{"formula": "Hg3AsS4Br", "sg": "P63mc", "xc": "HSE", "formation energy per atom [eV/atom]": -0.29}
{"formula": "hexagonal Mn5Si3", "sg": "P63/mcm", "xc": "RPBE", "formation energy per atom [eV/atom]": -0.35, "expt.": "formation enthalpy -48 kcal/mol (D88, 298 K)"}
{"formula": "VMoO5", "sg": "P4/n", "xc": "r²SCAN+rVV10", "formation energy per atom [eV/atom]": -2.34}
{"formula": "monoclinic boron sulfide", "xc": "r²SCAN", "formation energy per atom [eV/atom]": -0.49, "expt.": "formation enthalpy -60.3 kcal/mol (298.15 K, crystalline)"}
{"formula": "Hf3Ge2", "sg": "P4/mbm", "xc": "MS2", "formation energy per atom [eV/atom]": -0.76}
{"formula": "tetragonal Mn2Sb", "sg": "P4/nmm", "xc": "revPBE+D3", "formation energy per atom [eV/atom]": -0.04, "expt.": "formation enthalpy -7.8 kcal/mol (298 K)"}
{"formula": "Al3Pd2Sm", "sg": "P6/mmm", "xc": "PBE0", "formation energy per atom [eV/atom]": -1.01}
{"formula": "famatinite-type Cu3SbSe4", "xc": "BLYP", "formation energy per atom [eV/atom]": -0.22, "expt.": "formation enthalpy -178.6 kJ/mol (powder, 298 K, EMF)"}
{"formula": "Sn2Ir", "sg": "Fm-3m", "xc": "HSE06+D3", "formation energy per atom [eV/atom]": -0.45}
{"formula": "ZnB12O24H10", "sg": "P21/c", "xc": "HSE", "formation energy per atom [eV/atom]": -2.03}
{"formula": "cesium silver bismuth bromide double perovskite", "xc": "r²SCAN", "formation energy per atom [eV/atom]": -1.31}
{"formula": "CaO (quicklime)", "xc": "BEEF-vdW", "formation energy per atom [eV/atom]": -3.04, "expt.": "formation enthalpy -635 kJ/mol (298 K, Kubaschewski thermochemical tables)"}
{"formula": "Au2V", "sg": "Cmcm", "xc": "GGA-PBE", "formation energy per atom [eV/atom]": -0.04}
{"formula": "polydymite (trinickel tetrasulfide)", "xc": "GGA-PBE", "formation energy per atom [eV/atom]": -0.38, "expt.": "formation enthalpy -301.1 kJ/mol, or -0.4458 eV/atom (298.15 K, assessed value in thermochemical tables)"}
{"formula": "CaB6 (calcium hexaboride)", "sg": "Pm-3m", "xc": "rVV10", "formation energy per atom [eV/atom]": -0.43, "expt.": "formation enthalpy -28.6 kcal/mol (298 K)"}
{"formula": "L12 SnPd3", "sg": "Pm-3m", "xc": "PBE0", "formation energy per atom [eV/atom]": -0.67}